With DFT (r2SCAN), we obtain for SrPdCu in P-6m2, hexagonal a free-carrier plasma frequency of 5.03 eV, an rms electron group velocity at E_F of 8.20 ×10⁵ m/s, a resistivity–mean free path product (ρλ) of 16.0 ×10⁻¹⁶ Ω m², a minimum plasma frequency of 3.66 eV, a largest principal plasma frequency of 5.60 eV and an electrical resistivity times electron mean free path (ρ·λ) for transport along the best axis of 12.6 ×10⁻¹⁶ Ω m².

With DFT (r2SCAN), we obtain for VRuIr in Cmcm, orthorhombic a calculated band gap in the presence of spin-orbit coupling of 0.00 eV.

With DFT (r2SCAN), we obtain for YMoN3 in C2/c, monoclinic a B_0 of 60 GPa.

Calculations on C6H4N2O2S in P21/c with hybrid DFT (HSE06) yield a calculated VBM–CBM gap of 3.6 eV.

Calculations on HgGa4As4Se in R3m with GW (G₀W₀@r2SCAN) yield a calculated VBM–CBM gap of 1.0 eV.

With r2SCAN+rVV10, we obtain for Cs2GdHoSe4 in P-3m1, trigonal (remark: 4f levels left out) an energy above the convex hull of 1 meV per atom, a crystallographic density D_x of 5.87 g cm⁻³ and a total magnetic moment without the Ho 4f contribution of 0.00 μB per formula unit.

With r2SCAN+rVV10, we obtain for tellurium (Te) in Pnnm, orthorhombic an interband ε_2 at 3 eV of 9.2 and an interband ε_2 at 5 eV of 5.1.

With r2SCAN+rVV10, we obtain for CsNaZnCl4 in P21/m, monoclinic an electron DOS effective mass of 0.43 m_e, a CB effective density of states at 300 K of 7.1e+18 cm^-3, a CB1–CB2 separation of 1.25 eV, a hole effective mass m_p* of 2.2 m_e, a valence-band density-of-states effective mass of 4.3 m_e and a VB effective density of states at 300 K of 2.3e+20 cm^-3.

Calculations on Ba3Sc2F12 in P4/mbm with DFT (r2SCAN) yield a valence-band separation E_v1 − E_v2 of 0.00 eV.

With DFT (r2SCAN), we obtain for LiBaAlP2 in C2/m, monoclinic a valence-band separation E_v1 − E_v2 of 0.03 eV.

Calculations on Sc2Mo in P4/nmm, tetragonal with DFT (r2SCAN) yield a ΔE_f of 0.0 eV atom⁻¹.

Calculations on tantalum phosphide (TaP) in I41md, tetragonal with DFT (r2SCAN) yield a B_0 of 215 GPa. In the lab, it shows a bulk modulus of 225 GPa (synchrotron XRD in a diamond anvil cell).

With DFT (r2SCAN), we obtain for Y3Ir2PtIn3 in P-62m a d_NN(Pt–In) of 2.77 Å, a d_NN(Ir–In) of 2.82 Å and a d_NN(Y–Ir) of 3.01 Å.

With DFT (r2SCAN), we obtain for Y4RuCu3 in P4/mmm, tetragonal a modulus of rigidity of 39.0 GPa, an E-modulus of 101 GPa, a Poisson's ratio (μ) of 0.30, a crystallographic density D_x of 6.56 g cm⁻³, a bulk modulus of elasticity of 82.6 GPa and a universal anisotropy index (5G_V/G_R + K_V/K_R − 6) of 0.06.

Calculations on C15H15NO5 in P-1 with r2SCAN+rVV10 yield a number of electrons in occupied 2p states per N atom of 3.6 and a N 2p-band center vs. VBM (occupied states) of -6.78 eV.

Calculations on Pd7SnSb2Te2 in I4/mmm with DFT (r2SCAN) yield an unscreened Drude plasma frequency ħω_p of 4.51 eV, a smallest eigenvalue of the unscreened plasma frequency tensor of 1.71 eV, a lowest plasmon frequency of 14.94 eV, a localised surface plasmon Q factor (−ε_1/ε_2) for 633 nm light of 0.70, a total solar absorptance of an opaque surface of 32 % and a visible light transmission (VLT) through a 10 nm film of 26 %.